| Compound | Symmetry | Case | Theory | Computed E_gap [eV] | experimental value |
|---|---|---|---|---|---|
| AlB2GaN4 | Cm, monoclinic | biaxial ε∥ = -1.6%, (100) plane | TPSSh | 4.68 | - |
| magnesium zinc fluoride MgZn3F8 | Immm, orthorhombic | - | TM | 4.05 | - |
| F2O3SnSr2 | P4/nmm, tetragonal | - | HLE17 | 2.40 | - |
| AsCa2Rb2Sb | P4mm, tetragonal | - | HSE06 | 2.06 | - |
| Ti-Ta-Li compound Ti2TaLi | P4/mmm, tetragonal | - | HSE06 | 0.00 | - |
| Al5Bi2PSb2 | R3m, rhombohedral | biaxial ε∥ = -0.8%, (0001) plane | HISS | 0.82 | - |
| CsIO4 | I4_1/amd, tetragonal | - | SG4 | 2.56 | - |
| strontium gold arsenide SrAuAs | P6_3/mmc, hexagonal | - | r²SCAN+rVV10 | 0.00 | - |
| SrTe (strontium telluride) | P6_3/mmc, hexagonal | 4.5 GPa | HSE06 | 2.37 | SrTe (Fm-3m) at ambient pressure: smallest direct gap 3.6 eV (optical spectroscopy) |
| gallium tin oxide GaSnO2 | R-3m, rhombohedral | - | r²SCAN | 0.00 | - |
| KCN | Cc | - | TASK | 6.91 | - |
| BaCa2F6 | Immm | - | PBEsol | 6.85 | - |